PET-MAD-S 1.6+D3(BJ) (machine-learned potential) gives ordered W0.5Mo0.5O2 (space group P-6m2) (+0.5% strain applied along the [1-100] axis) an atomic volume of 12 Å3/atom. PET-OMAD-S (machine-learned potential) gives Co6LiP4 (space group P-6m2) ((10-10) in-plane biaxial strain of +4.5%) an atomic volume of 11 Å3/atom. GGA-PBE predicts that InCu2La2 (space group P4/mbm) has an atomic volume of 25 Å3/atom. Experimentally, InCu2La2 (P4/mbm) has a volume of 24.39 Å³/atom (diffraction). GGA-PBEsol predicts that fct PtCo (spin-polarized, FM) has an atomic volume of 13 Å3/atom. As measured, PtCo (P4/mmm) has a volume of 13.34 Å³/atom (diffraction). CHGNet 0.3.0 (machine-learned potential) gives ScInO3 (space group R3c) (at a pressure of 10 GPa) an atomic volume of 12 Å3/atom. GGA-PBEsol gives Al2BiLaO6 (space group R32) an atomic volume of 11 Å3/atom. GGA-PBEsol gives ordered Ba0.5Sr0.5PbO3 (space group P4mm) an atomic volume of 16 Å3/atom. GGA-PBEsol predicts that ZrTi2CN2 (space group P3m1) (+1% strain applied along the [1-100] axis) has an atomic volume of 10 Å3/atom. SevenNet-0 (machine-learned potential) predicts that AlZr2C MAX phase has an atomic volume of 18 Å3/atom. GGA-PBEsol gives α-quartz SiO2 ((0001) in-plane biaxial strain of -1.2%) an atomic volume of 13 Å3/atom. In the lab, unstrained SiO2 (P3221) shows a volume of 12.58 Å³/atom (298 K, diffraction). PET-OMat-S (machine-learned potential) predicts that ScTaMn4 (space group P-6m2) (+1.6% biaxial strain in the (0001) plane) has an atomic volume of 14 Å3/atom. GGA-PBEsol gives Al2InAs2P (space group P3m1) an atomic volume of 24 Å3/atom. GGA-PBEsol predicts that Al2NP (space group P-4m2) has an atomic volume of 15 Å3/atom. PET-MAD-S 1.6+D3(BJ) (machine-learned potential) predicts that ordered Hf0.25Zr0.75O2 (space group Amm2) ((001) in-plane biaxial strain of -3%) has an atomic volume of 11 Å3/atom. PET-OMat-S (machine-learned potential) gives Ga2Se3 (space group P6_122) an atomic volume of 27 Å3/atom. In experiments on Ga2Se3 (Cc), the volume is 24.56 Å³/atom (diffraction). GGA-PBEsol gives PbSi3C2Ge2 (space group P3m1) an atomic volume of 16 Å3/atom.